CaLa2Zn in P4/mmm, -1.6% biaxial strain in the (100) plane by PBEsol → atomic volume 30.9 Å³ per atom
MgWSe4 in P2/c by r2SCAN → Se-site bond distance averaged over the first neighbor shell 2.552 Å
Ca9Te2Se in C2/m by HSE06 → ΔEf -0.85 eV/atom
ZrTiSb2O in C2/m by PBEsol → ΔEf -1.20 eV/atom
ZnHg3Se2STe in Pm by PET-OMat-S (machine-learned potential) → ΔEf -0.27 eV/atom
Ba2InO3F in P4/nmm by HSE06 → lowest optical phonon frequency at Γ (imaginary shown as negative) 41.70 cm⁻¹
Na2H2ClF3 in Pm, +3% biaxial strain in the (001) plane by r2SCAN → atomic volume 14.5 Å³ per atom
Ta3MoAsP3 in Amm2 by r2SCAN → atomic volume 15.9 Å³ per atom
MgSi2 in R-3m by MS1 → average DOS within approximately ±0.2 eV of the Fermi level 0.235 states/eV per atom, average Fermi velocity 7.861 10⁵ m/s
Ca2MgS3 in P-3m1 by PBEsol → lowest optical phonon frequency at Γ (imaginary shown as negative) 128.2 cm⁻¹, one-third of the trace of the high-frequency dielectric tensor 5.373, static refractive index n(0) averaged over directions 2.318, extraordinary minus ordinary refractive index 0.002
BiAlO3 in R-3 by r2SCAN+D3(BJ) → atomic volume 14.1 Å³ per atom
CdAlSbSe in R3m, -2% biaxial strain in the (0001) plane by optB88-vdW → atomic volume 29.2 Å³ per atom
H2Ba2SOI2 in Cm, on the lattice of H2Pb2SOI2 by r2SCAN+rVV10 → mean NN distance 2.018 Å, Ba-site bond distance averaged over the first neighbor shell 2.820 Å
Al3P2As in Imm2 by PET-OMAD-S (machine-learned potential) → bulk modulus K 78 GPa
LiNa2AgI4 in I-42m by r2SCAN → static dielectric constant ε0 4.7
InAsSSe3 in P1 by HSE06 → calculated direct gap Eg,dir 2.646 eV, reciprocal of the direction-averaged inverse hole effective mass 0.834 m0
BaMgPt2Zn in I-4m2 by SCAN → ΔEf -0.83 eV/atom
Sc2Pb in P63/mmc, on the lattice of Sc2Sn by r2SCAN (remark: without LO-TO splitting) → ω_max(Γ) 236 cm⁻¹
RuB in P-6m2, +3.6% biaxial strain in the (11-20) plane by PBEsol → lowest optical phonon frequency at Γ (imaginary shown as negative) 480.7 cm⁻¹
MgSc2Ni in P4/mmm by HSE06 → C13 48.31 GPa, C33 77.78 GPa, C44 48.13 GPa, ν_VRH 0.267, polycrystalline longitudinal sound velocity 5.671 km/s, S-wave velocity of the polycrystalline material 3.197 km/s
Cu2Sb-type MnAlGe, -1% biaxial strain in the (110) plane by HSE12 → total magnetic moment per atom 1.25 Bohr magnetons per atom; vs observed: unstrained MnAlGe (Cu2Sb type, P4/nmm): saturation moment per atom 0.567 μB
BaS2O6 in R3 by rVV10 (remark: without LO-TO splitting) → ω_max(Γ) 1143 cm⁻¹
CuHg2GaSeS3 in P1 by r2SCAN → ΔEf -0.46 eV/atom
MgAg2SnSe4 in P-42m, +1.5% uniaxial strain along [001] by PBEsol (remark: without LO-TO splitting) → ω_max(Γ) 284 cm⁻¹
Y2S3 in C2/c by r2SCAN → atomic volume 25.9 Å³ per atom; vs observed: Y2S3 (P21/m): volume 23.57 Å³/atom (293 K, diffraction)
Na2PtS2 in Immm by PBEsol → atomic volume 19.7 Å³ per atom
YAg2 in I4/mmm by r2SCAN → average DOS within approximately ±0.2 eV of the Fermi level 0.379 states/eV per atom, average Fermi velocity 6.097 10⁵ m/s, Drude plasma energy ħω_p averaged over directions 4.577 eV, free-carrier plasma energy in the ab plane 4.724 eV, ħω_p,c 4.268 eV, mean ρ0 × λ over crystal directions 16.54 10⁻¹⁶ Ω m²
InGeSb in P213, on the lattice of AuGeSb by r2SCAN (remark: without LO-TO splitting) → ω_max(Γ) 235 cm⁻¹
Au2CdSiTe4 in I-4 by TPSSh → calculated direct gap Eg,dir 0.416 eV
Pb2CaSbBr2Cl in P4/mmm by rev-vdW-DF2 → average DOS within approximately ±0.2 eV of the Fermi level 0.137 states/eV per atom, polycrystalline shear modulus in the Voigt-Reuss-Hill approximation 13.43 GPa, Hill Young's modulus EH 35.25 GPa, C11 73.75 GPa, C12 12.86 GPa, C13 9.91 GPa
W2Mo4C5Si in P3m1 by r2SCAN+SOC → average DOS within approximately ±0.4 eV of the Fermi level 0.321 states/eV per atom
Ca2AuCu in P4/mmm by r2SCAN → phonon contribution to the basal-plane electrical resistivity at 300 K 12.61 μΩ-cm, phonon contribution to the c-axis resistivity at 300 K 12.91 μΩ-cm, electron-phonon coupling constant λ 0.432, electronic mean free path at T = 300 K 7.610 nm